* SnGeO4 in Cmmm, No. 65, V_Sn[0] center, pure-element reservoirs, 24-atom supercell: GGA-PBEsol ΔEf 11.26 eV
* SiGe in P21: r²SCAN mean nearest-neighbour (NN) distance of germanium for a coordination number of 4 2.444 angstrom, mean nearest-neighbour (NN) distance of silicon for a coordination number of 4 2.419 angstrom
* (010) V3Ga surface in Cmmm, No. 65, d_slab = 8.3 Å: r2SCAN+rVV10 (remark: doubtful: it includes the strain energy of another functional's geometry) surface energy 2.20 J/m2
* KYF4, film with its surfaces parallel to the (11-20) planes, film thickness ~8 Å, plane indexed on the ordered lattice, Na replacing the outermost K atoms: GGA-PBE ionization potential (IP) 7.93 eV
* Si5C in P3m1, No. 156: GGA-PBEsol density of states N(E) averaged over approximately EF ± 0.2 eV 0.108 states/eV per atom
* stishovite (SiO2), (001) face, d_slab = 12.1 Å: GGA-PBE surface energy 2.56 J/m2; vs measured: SiO2 (amorphous): mean surface energy = 0.26 J/m² (296 K, total surface energy (enthalpy), heat of solution)
* PdTeSe in P3m1, No. 156: GGA-PBEsol volume 21.4 Å³/atom
* zinc-blende GaP in F-43m, Si substituting for P, 1 in 16: DFT-LDA energy of substitution 1.70 eV
* InTaS2Se2 in Pm, No. 6, atomically thin sheet, number of layers: 3: DFT-LDA (remark: doubtful) workfunction 5.77 eV
* Si2CGe in R3m, No. 160, Si_Ge[0] center, 28 atoms/cell: GFN1-xTB (tight binding) density of states N(E) averaged over approximately EF ± 0.4 eV 0.163 states/eV per atom
* LaYTa2O8 in C2, No. 5: MACE-MPA-0 (machine-learned potential) compression modulus 138 GPa
* GaTe, V_Ga[0] center in a sheet, +2.4% in-plane biaxial strain, 36-atom supercell: DFT-LDA total spin magnetic moment of the cell 1 μ_B, highest spin magnetic moment among all atomic sites 0.257 μ_B
* (11-20) AgInS2 surface in R-3m, No. 166, d_slab = 7.6 Å: DFT-LDA E_vac − E_CBM 4.20 eV
* CsK3Cl2I2 in I4/mmm: r²SCAN (remark: doubtful) hole eff. mass (directional harmonic avg.) 1.301 m0
* Ge3Si3N8 in Cc, neutral N vacancy (site 8 of 8), 28-atom cell: WC calculated energy separation between the highest filled and lowest empty states 0.000 eV
* (100) tetragonal SrHfO3 surface, d_slab = 8.7 Å: GGA-PBE surface energy 1.19 J/m2
* CaC2 in I4/mmm, No. 139, V_C[0] center, 48 atoms/cell: r²SCAN (remark: doubtful: the moment doesn't fit the electron count, so bands are partly filled on this k-mesh) total spin magnetic moment of the cell 2.148 μ_B, highest spin magnetic moment among all atomic sites 1.527 μ_B
* Mg2GeSiN4 in Pc, Bi substituting for Ge, 1 in 4: HSE06@PBE calculated largest energy gap near the Fermi level 1.899 eV, calculated energy separation between the highest filled and lowest empty states 0.975 eV, total spin magnetic moment of the cell 1 μ_B, highest spin magnetic moment among all atomic sites 0.106 μ_B
* CdZnS2 in P3m1, (11-20) surface, 7.9 Å film: PBE0@PBE calculated direct band gap 3.951 eV
* GaInN2 in P3m1, No. 156, V_N[0] center (next to 3 Ga and 1 In), 36 atoms/cell: DFT-LDA calculated largest energy gap near the Fermi level 1.306 eV, calculated energy separation between the highest filled and lowest empty states 0.000 eV; vs measured: In0.5Ga0.5N (alloy, wurtzite, P63mc): band gap = 1.75 eV (film, 295 K, optical absorption)
* (111) CoCu2 surface in Fm-3m, No. 225, d_slab = 6.4 Å: GGA-PBE (remark: doubtful: the cells may differ in a second way, such as a distortion that only some of them made, so their differences needn't come from the stated change) magnetic moment 0.63 μB/atom
* InAlN2 in P3m1, No. 156, V_Al[0] center (site 2 of 2), 32 atoms/cell: revTPSS (remark: doubtful: the moment doesn't fit the electron count, so bands are partly filled on this k-mesh) total spin magnetic moment of the cell 2.438 μ_B, highest spin magnetic moment among all atomic sites 0.433 μ_B
* Cd4S2SeTe in Cm: PET-OMat-S+D3(BJ) (machine-learned potential) minimum optical phonon frequency ω_min at the Γ point (imaginary modes negative) 25.03 cm-1
* (110) GaSb-I surface, d_slab = 8.8 Å: GGA-PBE mean nearest-neighbour distance 2.677 angstrom, separation of the film's two opposite outermost atomic planes 7.158 angstrom, shortest interatomic distance 2.664 angstrom
* (110) Si3C surface in Imm2, No. 44, d_slab = 16.1 Å: r²SCAN surface energy 1.55 J/m2
* (100) VCrPt4 surface in C2/m, No. 12, d_slab = 12.6 Å: GGA-PBE (remark: not the ground state) density of states N(E) averaged over approximately EF ± 0.2 eV 0.952 states/eV per atom, DOS spin polarization near EF 20.29 %, highest spin magnetic moment among all atomic sites 2.993 μ_B
* NaSn2 in C2/m, No. 12, Na_i[0] center, 24 atoms/cell: GGA-PBEsol density of states N(E) averaged over approximately EF ± 0.4 eV 0.228 states/eV per atom
* YScInN3, (010) film, about 7 Å thick (on the ordered crystal's own axes), with Al for the outermost Y: rev-vdW-DF2 E_vac − E_CBM 4.20 eV
* 3R-MoS2 in R3m, sheet, 3 layers: GGA-PBE calculated direct band gap 1.622 eV
* In4Se3S in P3m1, No. 156, V_Se[0] center (site 3 of 3), pure-element reservoirs, 32-atom supercell: rSCAN (remark: doubtful: it includes the strain energy of another functional's geometry) ΔEf 2.51 eV
* Cu5Zn in P-3m1, (10-10) surface, 4.4 Å film: GGA-PBEsol mean nearest-neighbour distance 2.450 angstrom, separation of the film's two opposite outermost atomic planes 4.036 angstrom, shortest interatomic distance 2.426 angstrom
* MgCdZn2O4 in Pm, No. 6: GGA-PBE hole eff. mass (directional harmonic avg.) 0.526 m0, G_VRH 34.15 GPa, Young's modulus (Voigt–Reuss–Hill average) 93.15 GPa, Γ-point frequency of the computational cell's topmost phonon branch 525.6 cm-1, alloy formation enthalpy from the Pmc21 parent compounds CdZnO2 and MgZnO2 19.39 meV atom⁻¹